- C20H10N2 (P-1), at a pressure of 1.5 GPa: PBEsol+D3 mean atomic volume 8.8 Å3/atom [observed: C20H10N2 (P-1) at ambient pressure: volume 10.24 Å³/atom (100 K, diffraction)]
- Cd4HgSe2Te3 (R3m), at a pressure of 1 GPa: Stillinger-Weber (force field) mean atomic volume 30.7 Å3/atom
- Ti3Mo2Al (P4/mmm): MACE-MPA-0 (machine-learned potential) mean atomic volume 16.1 Å3/atom
- HfSb (Cmcm): DFT-r2SCAN mean atomic volume 22.9 Å3/atom
- W2CrRuN4 (P3m1): DFT-PBEsol mean atomic volume 9.4 Å3/atom
- Sr2OTe (P4/nmm), at a pressure of 8 GPa: PET-OMAD-S+D3(BJ) (machine-learned potential) mean atomic volume 22.3 Å3/atom
- C2N2S (Pbca), +1% biaxial strain in the (100) plane: r2SCAN+D3(BJ)-ATM mean atomic volume 17.3 Å3/atom [observed: unstrained C2N2S (Pbca): volume 18.88 Å³/atom (diffraction)]
- Ti2TaSn (P4_2/mmc), -1% (001) biaxial strain: DFT-HSE06 mean atomic volume 17.8 Å3/atom
- ScNi2TaO6 (R3): HSE12s mean atomic volume 10.7 Å3/atom
- Rh3Au (Cmmm): r2SCAN-L mean atomic volume 15.0 Å3/atom
- HfNi2Al5 (I4/mmm), -1.5% biaxial strain in the (001) plane: DFT-PBEsol mean atomic volume 14.0 Å3/atom
- CaBiO2Br (C2/m): DFT-r2SCAN mean atomic volume 19.4 Å3/atom
- Rb4Ta3NbO12 (Im-3m): DFT-r2SCAN mean atomic volume 13.2 Å3/atom
- Fe3Ni2 (P4/mmm): DFT (LDA) mean atomic volume 10.4 Å3/atom
- Ag3SO4F (P-43m), -2.4% (001) biaxial strain: DFT-PBEsol mean atomic volume 13.4 Å3/atom
- Fe5B2 (C2/c): SevenNet-l3i5 (machine-learned potential) mean atomic volume 9.6 Å3/atom
- Cu2CdGeTe4 (I-4), -3% (001) biaxial strain: DFT-PBEsol mean atomic volume 27.5 Å3/atom
- LaEuTi2O6 (P4/mmm): PET-OMat-S (machine-learned potential) mean atomic volume 12.3 Å3/atom
- NaLiGaSbS4 (P2/m): DFT-PBEsol mean atomic volume 19.1 Å3/atom
- GaAl3N4 (P-43m): DFT (LDA) mean atomic volume 10.6 Å3/atom
- Cs2Na2HfS4 (C222): DFT-r2SCAN mean atomic volume 33.9 Å3/atom
- TiAu2 (I4/mmm), -0.75% biaxial strain in the (110) plane: DFT-PBEsol mean atomic volume 16.4 Å3/atom [observed: unstrained TiAu2 (I4/mmm): volume 16.74 Å³/atom (diffraction)]
- LiNbO3-type ZnGeO3, -0.8% (11-20) biaxial strain: rigid-ion Morse (force field) mean atomic volume 9.3 Å3/atom
- Ba2Mn3Sb2O2 (I4/mmm): PET-OMat-S (machine-learned potential) (remark: doubtful: it relaxed to a cell whose proportions differ from the given one's by over 8%) mean atomic volume 23.6 Å3/atom
- TaTi3Si4C8 (R3m), at 4 GPa: DFT-r2SCAN mean atomic volume 11.6 Å3/atom
- NiAgCu6 (Pmm2): DFT-HSE06 mean atomic volume 12.6 Å3/atom
- WMo (Fd-3m): DFT-PBEsol mean atomic volume 15.5 Å3/atom
- LaSc3As4S4 (Pm): DFT-PBEsol mean atomic volume 19.3 Å3/atom
- Co9AgCu2 (P-1), -1.5% biaxial strain in the (001) plane: EAM (force field) mean atomic volume 11.7 Å3/atom
- MoPt4 (I4/m), +1.2% (001) biaxial strain: MEAM (force field) mean atomic volume 15.0 Å3/atom
- L1₁-ordered PtCu, +0.8% (10-10) biaxial strain: DFT (LDA) mean atomic volume 13.2 Å3/atom
- 1T-TiTe2, +0.5% strain applied along the [11-20] axis: r2SCAN+D3(BJ) mean atomic volume 27.1 Å3/atom [observed: unstrained TiTe2 (P-3m1): volume 26.76 Å³/atom (diffraction)]